With HSE06, we obtain for HgAgSe (C2/m, monoclinic) a calculated minimum vertical gap between the valence and conduction bands of 1.69 eV and a calculated band gap with SOC of 1.13 eV.
Calculations on In<sub>2</sub>LiPSe<sub>2</sub> (I-4m2, tetragonal) with r2SCAN+rVV10 yield a D<sub>calc</sub> of 4.59 g/cm^3, a decomposition energy (negative if stable) of 3 meV atom⁻¹ and an atomisation energy per atom of 3.44 eV/atom.
With evGW0 from r2SCAN, we obtain for KLiZnO2 (C2/m) a lowest direct quasiparticle bandgap at the evGW₀ level of 5.19 eV.
Calculations on GaFe (P4/mmm, tetragonal) with r2SCAN+rVV10 yield a net magnetic moment μ of 0.0 μB/atom.
Calculations on Pd<sub>3</sub>MgP<sub>16</sub>F<sub>48</sub> (F-43m, cubic) with r2SCAN+rVV10 (remark: the magnetic order is undecided) yield a net magnetic moment μ of 0.0 μB/atom.
With r2SCAN+rVV10, we obtain for TlBiSe2 (R-3m) a B<sub>0</sub> of 43 GPa. Experiment gives it a bulk modulus of 35.1 GPa (powder, equation of state under pressure).
With r2SCAN, we obtain for chalcopyrite magnesium silicon phosphide a D<sub>calc</sub> of 2.28 g/cm^3, a decomposition energy (negative if stable) of -76 meV atom⁻¹ and an atomisation energy per atom of 3.82 eV/atom. Experimentally, it has a density of 2.29 g/cm³ (chalcopyrite, from lattice constants).
Calculations on ZnLi<sub>2</sub>SiTe<sub>4</sub> (I-42m, tetragonal) with HSE06 yield a calculated minimum vertical gap between the valence and conduction bands of 1.82 eV.
Calculations on Hf<sub>2</sub>Te (C2/m, monoclinic) with r2SCAN+rVV10 yield an E<sub>form</sub> of -0.6 eV/atom.
Calculations on PtLa<sub>2</sub>BaO<sub>5</sub> (P4/mbm, tetragonal) with r2SCAN+rVV10 yield a modulus of rigidity (G) of 53 GPa and a Young's modulus of 139 GPa.
Calculations on ZnCeGe (P6<sub>3</sub>/mmc, hexagonal) with r2SCAN yield an E<sub>form</sub> of -0.7 eV/atom.
Calculations on MgBaO<sub>2</sub> (P3<sub>1</sub>21, trigonal) with r2SCAN yield a B<sub>0</sub> of 86 GPa.